First-principles data

[LDA] eta-Ti3N2: DOS within ~0.2 eV of EF = 0.553 states/eV per atom
[PBEsol] L21 TiFe2Sn, +3.6% shear strain between [001] and [110]: DOS within ~0.2 eV of EF = 0.260 states/eV per atom, mean carrier speed at the Fermi energy = 1.543 10⁵ m/s, energy relative to the unstrained structure = 6.374 meV per atom, τ_shear = 4.276 GPa
[WC] MgRh2NiC in P4/mmm, -1.6% biaxial strain in the (110) plane: DOS within ~0.2 eV of EF = 0.275 states/eV per atom, energy relative to the unstrained structure = 7.222 meV per atom, ⟨σ∥⟩ (tension positive) = -5.866 GPa
[HSE06] tetragonal BaCaRh2Ge2 in P4mm, No. 99: DOS within ~0.2 eV of EF = 0.391 states/eV per atom
[rSCAN] cubic AgSeF6 in Fm-3m, No. 225, on the lattice of AgTeF6: DOS within ~0.2 eV of EF = 0.212 states/eV per atom
[PBEsol] CaAuZn2Si in I4mm: DOS within ~0.2 eV of EF = 0.314 states/eV per atom
[r2SCAN] rhombohedral WRu3Si4 in R3, No. 146: DOS within ~0.2 eV of EF = 0.532 states/eV per atom
[r²SCAN+rVV10] tetragonal ScCo3Al2 in P4/mmm, No. 123: DOS within ~0.2 eV of EF = 0.389 states/eV per atom
[HSEsol] tetragonal WPtAg in P4/nmm, No. 129, +1.2% biaxial strain in the (001) plane: DOS within ~0.2 eV of EF = 0.333 states/eV per atom, energy relative to the unstrained structure = 4.839 meV per atom, ⟨σ∥⟩ (tension positive) = 4.323 GPa
[MS2] TiAuZn in P63/mmc: DOS within ~0.2 eV of EF = 0.575 states/eV per atom
[PBEsol] hexagonal YZrSnC in P-6m2, No. 187: DOS within ~0.2 eV of EF = 0.297 states/eV per atom, Hill shear modulus = 70.71 GPa, Young's modulus (Voigt–Reuss–Hill average) = 174.8 GPa, C11 = 208.5 GPa, C12 = 61.86 GPa, C13 = 61.34 GPa
[LDA] trigonal PtCuSb2 in P-3m1, No. 164: DOS within ~0.2 eV of EF = 0.350 states/eV per atom, mean carrier speed at the Fermi energy = 7.697 10⁵ m/s
[r2SCAN] awaruite (Ni3Fe), -2% uniaxial strain along [110]: DOS within ~0.2 eV of EF = 0.586 states/eV per atom, mean carrier speed at the Fermi energy = 3.877 10⁵ m/s, degree of spin polarisation around EF = -55.49 %, maximum local spin moment = 3.199 μB, energy relative to the unstrained structure = 4.420 meV per atom, uniaxial stress (tension positive) = -6.575 GPa [experiment: unstrained Fe0.25Ni0.75 (Pm-3m): ordered moment 3.1 μB (single crystal, for Fe, 300 K, atomically ordered, neutron scattering)]
[r2SCAN] hexagonal InZrAg in P6_3/mmc, No. 194, on the lattice of MgZrAg: DOS within ~0.2 eV of EF = 0.667 states/eV per atom, ħω_p (directional average) = 4.739 eV, basal-plane Drude plasma energy ħω_p = 2.741 eV, unscreened plasma frequency along c = 7.234 eV, (ρλ)_avg over directions = 11.61 10⁻¹⁶ Ω m², product of resistivity and electron mean free path in the ab plane = 30.68 10⁻¹⁶ Ω m²
[r2SCAN] trigonal RuIr2Si2 in P-3m1, No. 164: DOS within ~0.2 eV of EF = 0.509 states/eV per atom, ħω_p (directional average) = 6.277 eV, basal-plane Drude plasma energy ħω_p = 6.772 eV, unscreened plasma frequency along c = 5.148 eV, (ρλ)_avg over directions = 9.307 10⁻¹⁶ Ω m², product of resistivity and electron mean free path in the ab plane = 8.265 10⁻¹⁶ Ω m²
[LDA] tetragonal YMn2Si2 in I4/mmm, No. 139: DOS within ~0.2 eV of EF = 0.542 states/eV per atom, degree of spin polarisation around EF = 3.69 %, maximum local spin moment = 1.635 μB [experiment: ordered moment 2.4 μB (for Mn, 80 K, neutron powder diffraction)]